Computed values

Within DFT (LDA), Bi2 Te3 [No. 166] (-1.5% biaxial strain in the (0001) plane) (remark: doubtful: the gap is so narrow that the bands may be inverted) is found to have a hole effective mass (harmonic mean over directions) of 0.057 mₑ. As measured, unstrained Bi2 Te3 (R-3m) has a hole mass of 0.21 m_e (300 K).
Within PBE+D3(BJ), As1 Sb3 Se3 Te3 [No. 8] is found to have a theoretical density of 6.199 g/cm³, a nearest-neighbor distance averaged over all atoms of 2.707 Å, a unit cell dimension a of 14.35 Å, a lattice parameter b of 4.032 Å, a unit cell dimension c of 9.831 Å and an interaxial angle β in the conventional cell of 93.39 °.
Within PBE+D3(BJ), CoSnH3 [Cmcm] (+1.5% uniaxial strain along [001]) is found to have a cell volume per atom of 10.1 Å³/atom.
SnHf3O8 [P3m1] (-2% biaxial strain in the (10-10) plane) was studied in DFT-PBEsol (remark: doubtful), where its hole effective mass (harmonic mean over directions) equals 1.786 mₑ and its energy difference ΔE with respect to the unstrained lattice equals 5.217 meV/atom.
Within DFT (LDA), SiGe [P3m1] (remark: without LO-TO splitting) is found to have a top zone-centre optical mode of 480 cm^-1. Measurements on Si0.5Ge0.5 (diamond-type random alloy, Fd-3m) find a highest zone-centre phonon of 490 cm⁻¹ (film, 300 K, Raman scattering).
Within DFT-PBEsol, TaNbV2N4 [Pmm2] (remark: doubtful) is found to have a near-Fermi-level density of states (DOS, window half-width ≈ 0.2 eV) of 0.124 states/eV per atom.
Within r²SCAN+rVV10, Hf3 Nb2 Se8 Te2 [No. 156] (on the lattice of Hf3V2Se8Te2) is found to have a near-Fermi-level density of states (DOS, window half-width ≈ 0.4 eV) of 0.373 states/eV per atom.
orthorhombic PVO4 [No. 63] was studied in DFT-PBE (remark: not the ground state), where its unit cell dimension a equals 5.260 Å, its lattice parameter b equals 7.893 Å, its unit cell dimension c equals 6.421 Å, its theoretical density equals 3.636 g/cm³ and its nearest-neighbor distance averaged over all atoms equals 1.615 Å. As measured, it has a = 5.232, b = 7.774, c = 6.285 Å (diffraction, on the paper's own axes).
Ga1 In1 N1 Sb1 [No. 25] was studied in DFT (r2SCAN), where its near-Fermi-level density of states (DOS, window half-width ≈ 0.2 eV) equals 0.275 states/eV per atom and its average Fermi velocity equals 7.757 10⁵ m/s.
Within SevenNet-l3i5 (machine-learned potential), Ge1 Ni1 W1 [No. 107] (remark: without LO-TO splitting) is found to have a top zone-centre optical mode of 250 cm^-1.
Ni1 Pd3 [No. 15] was studied in LAK, where its magnetic moment per atom equals 0.50 μB per atom.
Within PET-OMat-S (machine-learned potential), La1 Li3 Mn2 [No. 191] (+2.4% uniaxial strain along [1-100]) is found to have a cell volume per atom of 20.1 Å³/atom.
Pb2 Se1 Te2 Zn1 [No. 164] was studied in DFT-PBE (remark: without LO-TO splitting), where its top zone-centre optical mode equals 136 cm^-1.
Within DFT-PBEsol, Al1 Ga4 In1 P6 [No. 146] is found to have an E_f of -0.39 eV atom⁻¹.
InGaO3 II was studied in PET-MAD-S 1.6+D3(BJ) (machine-learned potential), where its lowest zone-center optical phonon frequency (negative if imaginary) equals 88.79 cm^-1.
Within DFT (r2SCAN), O6 Ru1 Sr2 Ti1 [No. 123] (at 6 GPa) is found to have a near-Fermi-level density of states (DOS, window half-width ≈ 0.2 eV) of 0.125 states/eV per atom.
Within DFT-PBE, Al1 Ga3 In2 N6 [No. 6] is found to have a hole effective mass (harmonic mean over directions) of 0.283 mₑ.
Hf1 Se4 Ta1 [No. 10] (+1.5% shear strain between [010] and [001]) was studied in PBE+D3(BJ), where its nearest-neighbor distance averaged over all atoms equals 2.611 Å, its shortest Se–neighbor distance in the first coordination shell equals 2.604 Å and its distance from Se to its farthest first-shell neighbor equals 2.657 Å.
Within GFN1-xTB (tight binding), ordered Sn0.2Si0.3Ge0.5 [No. 160] is found to have a Hill-averaged shear modulus GH of 30.20 GPa, an aggregate Young's modulus Y (VRH) of 78.95 GPa, an elastic stiffness coefficient c11 of 112.0 GPa, an elastic stiffness coefficient c12 of 47.78 GPa, an elastic stiffness coefficient c13 of 42.15 GPa and an elastic stiffness coefficient c33 of 126.2 GPa.
Ni1 Si4 Ti1 [No. 166] (-1% uniaxial strain along [11-20]) was studied in MACE-MPA-0 (machine-learned potential), where its cell volume per atom equals 14.7 Å³/atom.
A sheet of RuFeBr6 was studied in DFT-PBEsol (remark: doubtful), where its magnetic moment per atom equals 0.47 μB per atom.
ferroelectric LiNbO3 [R3c] (+3% biaxial strain in the (0001) plane, other dimensions held) was studied in DFT (LDA), where its nearest-neighbor distance averaged over all atoms equals 1.937 Å, its shortest Li–neighbor distance in the first coordination shell equals 2.125 Å and its distance from Li to its farthest first-shell neighbor equals 2.245 Å.
Within DFT-PBE, K2TaNbO6 [R3m] (+1.5% biaxial strain in the (0001) plane) is found to have a perpendicular strain ε⊥ along the (0001) normal of -0.698 %.
Within PBE+D3(BJ), Mo1 S1 Se1 [No. 164] (+3.6% biaxial strain in the (0001) plane) is found to have a perpendicular strain ε⊥ along the (0001) normal of -1.294 %.